Computed values

We ran CAM-B3LYP on LaFeF6 (Fm-3m) (-0.8% biaxial strain parallel to (110)) and found that its magnetic moment is 0.62 μB per atom.
We ran PBEsol+SOC on RuAlCl6 (R-3m) (+2% uniaxial strain along [0001]) (remark: not the ground state) and found that its magnetic moment is 0.00 μB per atom.
We ran DFT (PBEsol) on Mo2Co3Ni (P-6m2) (remark: doubtful) and found that its magnetic moment is 0.30 μB per atom.
When Heusler TaCo2Ga (-3.6% biaxial strain parallel to (001)) is calculated with PBEsol+SOC, the magnetic moment is 0.31 μB per atom.
When L12 CrPd3 (uniaxially strained by -1.5% along [001]) is calculated with DFT (PBEsol), the magnetic moment is 0.00 μB per atom.
When TiCrNiAl (F-43m) is calculated with AM05, the magnetic moment is 0.27 μB per atom.
We ran DFT (r2SCAN) on BaVNiSb2 (I-4m2) and found that its magnetic moment is 0.27 μB per atom.
We ran DFT (PBEsol) on Mn3CdTe4 (P-43m) (remark: not the ground state) and found that its magnetic moment is 1.87 μB per atom.
When Co8B3C (P422) is calculated with HISS (remark: doubtful: the cell isn't fully relaxed), the magnetic moment is 1.07 μB per atom.
When MnCu (P4/mmm) is calculated with optB88-vdW, the magnetic moment is 0.00 μB per atom.
We ran DFT (r2SCAN) on diiron carbide (I4/mcm) (with the lattice vectors of Fe2B) and found that its magnetic moment is 1.70 μB per atom. As measured, unstrained Fe2C (ε) has a saturation moment per atom of 1.15 μB.
When Sc3CoIn2 (P4/mmm) (-1.2% biaxial strain parallel to (110)) is calculated with PBEsol+SOC, the magnetic moment is 0.06 μB per atom.
We ran DFT (PBEsol) on LiMgPdSn-type VFeCoSi and found that its magnetic moment is 0.48 μB per atom. Measurements on VFeCoSi (alloy, Fm-3m) find a saturation moment per atom of 0.525 μB (film, 10 K, saturation magnetisation).
We ran vdW-DF-C09 on BaSrIrNiO6 (F-43m) and found that its magnetic moment is 0.49 μB per atom.
When Cu3PtNi2 (P3m1) is calculated with LAK, the magnetic moment is 0.24 μB per atom.
We ran DFT (r2SCAN) on MgTi2Pt2 (Immm) and found that its magnetic moment is 0.27 μB per atom.
When IrAu2 (I4/mmm) is calculated with hybrid DFT (HSE06), the magnetic moment is 0.40 μB per atom.
We ran DFT (r2SCAN) on SmOsGe3 (I4mm) (with the lattice vectors of LaOsGe3) and found that its magnetic moment is 1.13 μB per atom.
When diiron phosphide (I4/mcm) is calculated with DFT (r2SCAN), the magnetic moment is 1.39 μB per atom. In experiments on Fe2P (hexagonal Fe2P type, P-62m), the saturation moment per atom is 0.9567 μB (magnetisation).
When CrCuTe4 (P2/m) (-1.5% biaxial strain parallel to (100)) is calculated with DFT-LDA, the magnetic moment is 0.42 μB per atom.
We ran PBEsol+SOC on Fe2CoPt2Ni (P4mm) and found that its magnetic moment is 1.48 μB per atom.
We ran PBEsol+SOC on CoPt3 (C2/m) (+2.4% biaxial strain parallel to (001)) and found that its magnetic moment is 0.70 μB per atom. Experiment gives unstrained Co0.25Pt0.75 (Pm-3m) a saturation moment per atom of 0.7 μB.
We ran r2SCAN+D3(BJ) on CuSiSO2 (Pmc21) (at a pressure of 2 GPa) (remark: doubtful: the k-mesh, or the interpolation on it, may be too coarse) and found that its magnetic moment is 0.08 μB per atom.
We ran mBEEF on nickel pyroarsenate (C2/m) (at a pressure of 15 GPa) and found that its magnetic moment is 0.36 μB per atom.